DFT results

columbite-type MgNb2O6 | HSEsol | volume per atom 11.1 Å^3/atom; vs measured: volume 11.31 Å³/atom (diffraction)
Mn5Si3-type Ti5Si3 | r²SCANh | volume per atom 15.2 Å^3/atom; vs measured: volume 15.57 Å³/atom (diffraction)
As1 Cu4 K1 S4 [P2_1] | PBE0 | volume per atom 20.0 Å^3/atom; vs measured: volume 19.65 Å³/atom (293 K, diffraction)
yellow-phase CsSnI3 [Pnma] | PBE0 | volume per atom 46.2 Å^3/atom; vs measured: volume 43.59 Å³/atom (300 K, diffraction)
Li3NiCoMnO6 [C2] | PBE+D3 | volume per atom 8.3 Å^3/atom
P1 Yb1 [Fm-3m] | optB86b-vdW | volume per atom 21.6 Å^3/atom; vs measured: volume 21.39 Å³/atom (diffraction)
hexagonal perovskite Ba5Ta4O15 | B3LYP | volume per atom 14.8 Å^3/atom; vs measured: volume 14.29 Å³/atom (298 K, diffraction)
Al1 Ge1 Nd1 [I4_1md] | vdW-DF2 | volume per atom 24.1 Å^3/atom
rock salt LiI | rVV10 | volume per atom 27.1 Å^3/atom; vs measured: volume 27.00 Å³/atom (diffraction)
Rh2 Si1 [Pnma] | r²SCAN0 | volume per atom 12.8 Å^3/atom
Li2CdGeS4 [Pmn21] | r²SCAN+rVV10 | volume per atom 21.0 Å^3/atom; vs measured: volume 21.10 Å³/atom (296 K, diffraction)
AlB2-type MnB2 | RPBE | volume per atom 7.9 Å^3/atom; vs measured: volume 7.92 Å³/atom (diffraction)
double perovskite Sr2YNbO6 | HSE06 hybrid DFT | volume per atom 14.0 Å^3/atom; vs measured: volume 14.05 Å³/atom (293 K, diffraction)
C15 CeAl2 | HSE06 hybrid DFT | volume per atom 21.9 Å^3/atom; vs measured: volume 21.74 Å³/atom (diffraction)
Cs2 Pd1 Se8 [I4_1/acd] | optB88-vdW | volume per atom 33.4 Å^3/atom
tetragonal EuVO4 [I4_1/amd] | rev-vdW-DF2 | volume per atom 14.1 Å^3/atom
Eu3 Fe5 O12 [Ia-3d] | DFT (PBEsol) | volume per atom 11.7 Å^3/atom; vs measured: volume 12.20 Å³/atom (diffraction)
rock-salt HfC [Fm-3m] | optB88-vdW | volume per atom 12.6 Å^3/atom
chalcopyrite AgGaSe2 [I-42d] | revTPSS | volume per atom 24.9 Å^3/atom; vs measured: volume 24.42 Å³/atom (diffraction)
orthorhombic CaTa2O6 | r²SCAN+D4 | volume per atom 12.3 Å^3/atom; vs measured: volume 12.41 Å³/atom (diffraction)
S3 Th2 [Pnma] | vdW-DF2 | volume per atom 25.6 Å^3/atom; vs measured: volume 23.61 Å³/atom (diffraction)
HfAu3 [Pmmn] | PBE+D3 | volume per atom 17.8 Å^3/atom
double perovskite Ca3WO6 | optB88-vdW | volume per atom 12.9 Å^3/atom; vs measured: volume 12.91 Å³/atom (diffraction)
tetragonal GeO2 | LAK | volume per atom 9.5 Å^3/atom; vs measured: volume 9.21 Å³/atom (diffraction)